Calculated properties

In$_{5}$P$_{3}$Bi$_{2}$ [#119], on the lattice of In5P3Sb2 by optB88-vdW (remark: doubtful) → near-Fermi-level density of states (DOS, window half-width ≈ 0.2 eV) 0.029 states/eV per atom
Ag$_{2}$BiSbO$_{6}$ [#146] by LDA → atomic volume 13.4 A^3/atom
Ni3Sn [Fm-3m] by PBE → a 5.937 Å, density ρ 9.355 g/cc, mean nearest-neighbor separation 2.571 Å [observed: a = 5.98 Å (Fe3Al type (D0_3))]
zinc germanium nitride [#156] by PBEsol → atomic volume 11.5 A^3/atom [observed: ZnGeN2 (Pna21): volume 11.40 Å³/atom (diffraction)]
MoCo$_{2}$ [#227], -1.2% biaxial strain in the (001) plane by EAM (force field) → atomic volume 12.9 A^3/atom
Zr$_{6}$CN$_{3}$ [#146], +1.5% uniaxial strain along [0001] by PBE → atomic volume 14.9 A^3/atom
γ-indium monoselenide [#160] by r2SCAN+D3(BJ) → lowest zone-centre optic mode frequency (negative when imaginary) 40.55 cm^-1
ZrPdSn [#216], +0.75% biaxial strain in the (111) plane by GW (G0W0@PBE) → calculated electronic band gap 0.61 eV
In$_{2}$GaAlS$_{6}$ [#146] by HSE06@PBE → calculated electronic band gap 1.90 eV
In$_{2}$GaAlN$_{4}$ [#8] by GLLB-SC → m$_{h}$* (harmonic average over directions) 0.415 m₀
CaPbTi$_{2}$O$_{6}$ [#25] by PBE (remark: doubtful: it includes the strain energy of another functional's geometry) → ΔE$_{f}$ -2.69 eV atom⁻¹
WMoTe$_{4}$, two-dimensional (2D) nanosheet by r2SCAN → electron affinity χ 3.80 eV
ZrVSiGe [#25] by PW91 (remark: doubtful: it includes the strain energy of another functional's geometry) → ΔE$_{f}$ -0.30 eV atom⁻¹
hcp iron [#194], +0.5% biaxial strain in the (0001) plane by PBEsol → near-Fermi-level density of states (DOS, window half-width ≈ 0.2 eV) 1.210 states/eV per atom, mean carrier speed at the Fermi energy 3.725 10⁵ m/s, strain energy E$_{s}$ 1.029 meV per atom, mean in-plane stress σ$_{∥}$ (positive = tensile) 3.394 GPa
AgPd$_{2}$FeO$_{4}$ [#12] by PBE (remark: doubtful: it includes the strain energy of another functional's geometry) → ΔE$_{f}$ -0.60 eV atom⁻¹
L10 CuNi, +1% uniaxial strain along [100] by PBE → atomic volume 11.6 A^3/atom
BaLaCuBO$_{5}$ [#100], +1.5% shear strain between [001] and [100] by r2SCAN → calculated electronic band gap 0.00 eV
WMo$_{3}$ [#10] by PBEsol → a 2.712 Å, b 4.437 Å, cell length c 5.197 Å, density ρ 12.72 g/cc, mean nearest-neighbor separation 2.710 Å
CsCl-type CaHg [Pm-3m] by RPBE → calculated electronic band gap 0.00 eV [observed: band gap 0 eV (B2 (CsCl type), a metal, no gap)]
Sc$_{2}$GaAlO$_{6}$ [#187], at 16 GPa by LDA → average electron effective mass 0.63 m₀
LiNbO3-type zinc metastannate [#161] by PBE → calculated min. direct gap 1.380 eV [observed: band gap 3.4 eV]
CoNiSi$_{4}$ [#12], -0.8% biaxial strain in the (001) plane by SevenNet-l3i5 (machine-learned potential) → strain energy E$_{s}$ 0.752 meV per atom, mean in-plane stress σ$_{∥}$ (positive = tensile) -1.147 GPa
Y$_{2}$GaVO$_{7}$ [#8] by LDA (remark: doubtful) → m$_{h}$* (harmonic average over directions) 3.425 m₀
Al$_{8}$AsP$_{3}$Sb$_{4}$ [#160] by PBEsol → atomic volume 25.0 A^3/atom